Calculated properties

We ran HSE06 on Sr8N4O(0 0 1) [F-43m] (16.2 Å film) and found that its theoretical band gap is 0.0 eV.
We ran PBEsol+DMFT on La2CuO4 [Cmce] and found that its theoretical band gap is 1.1 eV.
We ran r2SCAN on W4Ti(1 0 1) [I4/m] (8.6 Å film) and found that its theoretical band gap is 0.0 eV.
When Au4ZrSc5(1 1 0) [P4/mmm] (4.7 Å film) is calculated with PBEsol, the theoretical band gap is 0.0 eV.
When GaHgTeI [P3m1] is calculated with HSE06+D3, the theoretical band gap is 1.6 eV.
We ran HSE06 on MoNbTaP3 [Cm] and found that its theoretical band gap is 0.0 eV.
We ran r2SCAN on PdBaSiGe2(1 0 0) [I4mm] (4.5 Å film) and found that its theoretical band gap is 0.0 eV.
We ran HSE06 on Al3RuTi2 [P63/mmc] and found that its theoretical band gap is 0.0 eV.
When the (100) surface of MoSi2-type Au2Al [I4/mmm] (6.7 Å film) is calculated with HISS, the theoretical band gap is 0.0 eV. Experimentally, bulk Au2Al (phase not stated) has a band gap of 0 eV (metallic, no gap).
When the (110) surface of Ru3GeSi2 [P4/mmm] (8.3 Å film) is calculated with r2SCAN+rVV10, the theoretical band gap is 0.0 eV.
When a 2D sheet of Al3B5N5P3 [Cm] (1 layer) is calculated with HSEsol, the theoretical band gap is 1.6 eV.
We ran optPBE-vdW on CoIr6Ru5 [Immm] and found that its theoretical band gap is 0.0 eV.
When MnAg3S4 [I-42m] is calculated with r2SCAN, the theoretical band gap is 0.0 eV.
We ran r2SCAN on NiSi(1 0 0) [Pmmn] (5.9 Å film) and found that its theoretical band gap is 0.0 eV. In experiments on bulk NiSi (Pnma), the band gap is 0 eV (a metal, no gap).
We ran HSE06 on the (11-20) surface of Cs5CuBi2 [R-3m] (6.4 Å film) and found that its theoretical band gap is 0.4 eV.
When LaRuNiAs2 [P4/nmm] is calculated with HSE06, the theoretical band gap is 0.0 eV.
We ran HSE12s on GaNbZr [I4/mmm] and found that its theoretical band gap is 0.0 eV.
We ran r2SCAN on the (11-20) surface of InAl3As4 [P3m1] (10.2 Å film) and found that its theoretical band gap is 1.7 eV.
We ran HSE06 on Al2BaGe2(1 0 0) [I4/mmm] (6.4 Å film) and found that its theoretical band gap is 0.0 eV.
When ordered Mg0.2Zn0.8Se0.8Te0.2 [Imm2] is calculated with HSEsol, the theoretical band gap is 2.0 eV.
When Ga6Cu8Ni [R-3] is calculated with HSE06, the theoretical band gap is 0.0 eV.
We ran HSE06 on a film, in (11-20) orientation, of Sc2SiS (about 7 Å thick ({110} on the underlying cubic axes)) and found that its theoretical band gap is 0.0 eV.
We ran HSEsol+SOC on PdNbTa(1 0 0) [P4/nmm] (4.9 Å film) and found that its theoretical band gap is 0.0 eV.
We ran r2SCAN on Nb2SnPtS8 [Pm] and found that its theoretical band gap is 0.0 eV.
We ran HSEsol on a film, in (001) orientation, of MoTi2Ge2Si4 (about 13 Å thick (on the ordered crystal's own axes), with Pt for the outermost Si) and found that its theoretical band gap is 0.0 eV.
We ran PBEsol on ZnNiRhV(1 1 0) [P4mm] (3.8 Å film) and found that its theoretical band gap is 0.0 eV.
We ran PBEsol on a film, in (100) orientation, of NiCo2W (about 9 Å thick ({110} on the underlying tetragonal axes)) and found that its theoretical band gap is 0.0 eV.
We ran HSE06 on BiCaAsO6 [P312] and found that its theoretical band gap is 3.2 eV.
When GaIrFe(10-10) [P-62m] (4.1 Å film) is calculated with HSE06, the theoretical band gap is 0.0 eV.
We ran r2SCAN on a 2D sheet of Ta2PdTe6 [C2/m] (2 layers) and found that its theoretical band gap is 0.0 eV.
We ran HSE06 on the (110) surface of HfRhCuZn [F-43m] (4.4 Å film) and found that its theoretical band gap is 0.0 eV.
We ran HSE06 on Al3PdSr3Ge2 [P-62m] and found that its theoretical band gap is 0.0 eV.